Formula; Space group; Case; Functional; Remark; Result; observed
AgCuIn4; -; slab cut parallel to the (100) plane, about 10 Å thick, with Al for the outermost In; PBEsol; -; work function φ 4.2 eV; -
tetragonal MgO4Sn3; I4mm; nanosheet, 2 layers; PBE+D3(BJ); doubtful; E_vac − E_VBM 4.2 eV; -
cubic B6Mg3Ni20; Fm-3m; neutral Ni(i) defect, 29-atom cell; PBEsol; doubtful; density of states within about 0.4 eV of the Fermi energy 0.675 states/eV per atom; -
rhombohedral AsBrCr; R3m; neutral C(i) defect, 24-atom cell, from the pure elements; PBEsol; -; defect formation enthalpy ΔHf 1.9 eV; -
hexagonal AsKMg; P63mc; Ag(Mg) defect, 1 in 8; PBEsol; -; energy of substitution 1.4 eV; -
rhombohedral AlGaO3; R32; Zn(Al) defect, 12.5% Zn; r2SCAN; -; "net μ_spin per cell 1 μ_B; largest local spin magnetic moment μ_spin 0.114 μ_B"; -
shandite-type Pb2Pd3S2; -; -; PBEsol; -; "lattice parameter a 5.939 Å; c-axis lattice parameter 13.82 Å"; -
Br6Na2Re; -; nanosheet; r2SCAN; -; EA 4.9 eV; -
cubic Ir7Sc4Si6; Im-3m; -; PBE; -; density of states within about 0.4 eV of the Fermi energy 0.424 states/eV per atom; -
Si2GeSn; R3m; (11-20) surface, 10.2 Å film, hydrogen-capped; PBEsol; -; E_vac − E_VBM 4.5 eV; -
face-centered cubic Co; -; -; PBEsol; -; "density of states within about 0.4 eV of the Fermi energy 1.152 states/eV per atom; spin polarization ratio near the Fermi energy -65.48 %; largest local spin magnetic moment μ_spin 1.693 μ_B"; Co (cubic close-packed (fcc), nanocrystalline, Fm-3m): ordered moment = 1.8 μB (film, 21.6 nm, for Co, 300 K, SQUID magnetometry)
ordered MoSe1.5S0.5; -; nanosheet; rSCAN; doubtful: it includes the strain energy of another functional's geometry; alloy formation energy referenced to the corresponding MoS2 and MoSe2 sheets 2.237 meV atom⁻¹; -